| formula | space group | theory | volume [A^3/atom] | lab value |
|---|---|---|---|---|
| La2Zn2AlGa | Cm | HSE | 23.0 | - |
| SrAg | R3̄m | vdW-DF-C09 | 34.0 | SrAg (Pnma): volume = 31.59 Å³/atom (diffraction) |